First-principles data

compound  space group  case  experimental value  functional  result
Si<sub>4</sub>TaTi  No. 13  ε<sub>biax</sub> = -0.75% in the (100) plane  -  r²SCAN  longest distance from Ta to its first shell of neighbours 3.207 Å; strain normal to the (100) plane 0.336 %
Ga<sub>4</sub>Rh<sub>2</sub>Zr<sub>3</sub>  No. 174  -  -  r²SCAN  density of states within about 0.2 eV of the Fermi level 0.368 states/eV per atom
Cl<sub>4</sub>KLa  No. 123  -  -  RS-DDH  calculated band gap 6.75 eV
CoGa<sub>2</sub>Ti  No. 63  -  -  r²SCAN  formation energy -0.39 eV per atom
Ga8P7Sb  I-42m  +0.8% biaxial strain in the (001) plane  -  GGA-PBEsol  mean electron effective mass 0.14 electron masses
MgCu2O3  Pmmn  +6.75% shear strain between [001] and [010]  -  PBEsol+DMFT  largest lasting moment of a d shell in the paramagnet 0.859 μB; largest instantaneous moment of a d shell 0.938 μB
C<sub>5</sub>H<sub>5</sub>BO<sub>4</sub>  No. 14  ε<sub>biax</sub> = -2.4% in the (001) plane  -  vdW-DF  mean electron effective mass 5.01 electron masses
CoMnSi  No. 107  cell parameters taken from MnCoGe  unstrained CoMnSi (TiNiSi type, Pnma): ordered moment = 3 μB (for Mn, approximate)  LDA (VWN)  density of states within about 0.2 eV of the Fermi level 0.812 states/eV per atom; mean Fermi velocity 2.538 10⁵ m/s; spin polarisation near the Fermi level 8.10 %; largest spin moment on one atom 1.927 μB
MnN  No. 139  ε<sub>biax</sub> = +2% in the (100) plane  -  r²SCAN  volume 9.5 Å³ per atom
AgAu<sub>2</sub>Sn<sub>4</sub>  No. 166  at 1.5 GPa  -  rMS-RPBEl  calculated band gap 0.00 eV
BaBiFMg  No. 129  -  band gap = 0.9 eV (LaOAgS-type (1111) tetragonal, powder, diffuse reflectance)  SOGGA  calculated band gap 0.89 eV
C<sub>6</sub>H<sub>8</sub>N<sub>10</sub>O<sub>10</sub>  No. 2  -  volume = 10.11 Å³/atom (173 K, diffraction)  rVV10  volume 10.0 Å³ per atom
Ru<sub>4</sub>SnZn<sub>3</sub>  No. 139  -  -  HSE  lowest optical phonon at the zone centre (negative if imaginary) 70.74 cm⁻¹
AlGeP  P3m1  -  -  B1WC  calculated band gap 1.38 eV
CoFeMnNi<sub>5</sub>  No. 38  -  -  MACE-MPA-0 (machine-learned potential)  bulk modulus 192 GPa
HfOSe  No. 129  -  -  HSE  lattice constant a 3.612 Å; lattice constant c 6.640 Å; density 10.48 g/cm³; mean distance to the nearest neighbour 2.397 Å; shortest distance from Se to its first shell of neighbours 2.837 Å; longest distance from Se to its first shell of neighbours 3.091 Å